Simulation summary

At the r2SCAN+rVV10 level, monoclinic RbZr$_{5}$Te$_{8}$ in C2/m, no. 12 shows a volume of 29.7 A^3/atom. At the r2SCAN+U level, monoclinic RbCoCrF$_{6}$ in C2/m, no. 12 shows a volume of 15.2 A^3/atom. According to HSE06+D3, orthorhombic YSe$_{2}$S in Cmcm, no. 63 has a volume of 20.6 A^3/atom. According to r²SCAN, ZnMn2S4 in Fd-3m has a volume of 18.5 A^3/atom. According to r2SCAN+rVV10, monoclinic Pb$_{3}$AsI$_{3}$ in P2$_{1}$/m, no. 11 has a volume of 37.0 A^3/atom. At the r²SCAN level, β-Ga2O3 in C2/m shows a volume of 10.5 A^3/atom. In experiments on it, the volume is 10.44 Å³/atom (273 K, diffraction). According to r²SCAN, rhombohedral MgTiF$_{6}$ in R$\bar{3}$, no. 148 has a volume of 13.2 A^3/atom. At the r²SCAN level, Ca2AgZn3 in Cm shows a volume of 21.2 A^3/atom. At the r2SCAN+rVV10 level, monoclinic InTeS in P2$_{1}$/c, no. 14 shows a volume of 28.1 A^3/atom. According to HSE06, cubic Cd$_{6}$MnO$_{8}$ in Fm$\bar{3}$m, no. 225 has a volume of 13.2 A^3/atom. According to r²SCAN, orthorhombic LiNb$_{2}$O$_{5}$ in Cmcm, no. 63 has a volume of 12.5 A^3/atom. According to PBE0, CuCrS2 in R3m has a volume of 16.5 A^3/atom. As measured, CuCrS2 (R3m) has a volume of 16.35 Å³/atom (diffraction). At the r²SCAN level, Li5IrZn2 in Pbam shows a volume of 14.5 A^3/atom. According to r²SCAN, monoclinic Pd$_{3}$PtCu$_{6}$ in P2$_{1}$/m, no. 11 has a volume of 12.9 A^3/atom. According to r²SCAN, cubic V$_{3}$Co$_{20}$B$_{6}$ in Fm$\bar{3}$m, no. 225 has a volume of 9.6 A^3/atom. At the r²SCAN level, tetragonal CsLiCl$_{2}$ in P4/nmm, no. 129 shows a volume of 28.5 A^3/atom. At the r2SCAN+rVV10 level, monoclinic P$_{4}$N$_{4}$F$_{8}$ in P2$_{1}$/c, no. 14 shows a volume of 13.4 A^3/atom. When it is measured, the volume is 15.58 Å³/atom (diffraction). At the GGA-PBEsol level, Sr3Ta2O7 in I4/mmm shows a volume of 13.8 A^3/atom. At the r2SCANh level, orthorhombic NaCu$_{2}$TaS$_{4}$ in Ama2, no. 40 shows a volume of 24.2 A^3/atom. At the r2SCAN+rVV10 level, gamma-Na$_{2}$BeF$_{4}$ in Pnma, no. 62 shows a volume of 12.1 A^3/atom. When Na2BeF4 (Pnma) is measured, the volume is 12.49 Å³/atom (diffraction). According to r²SCAN, hexagonal Zr$_{5}$AgSn$_{3}$ in P6$_{3}$/mcm, no. 193 has a volume of 21.8 A^3/atom. According to r²SCAN, NiZr2N2 in I4/mmm has a volume of 12.1 A^3/atom. According to HSE06, cubic Sr$_{2}$Sn in Fm$\bar{3}$m, no. 225 has a volume of 42.9 A^3/atom. In the lab, Sr2Sn (Pnma) shows a volume of 37.95 Å³/atom (diffraction). At the r²SCAN level, hexagonal CsMo$_{3}$Se$_{3}$ in P6$_{3}$/m, no. 176 shows a volume of 26.4 A^3/atom.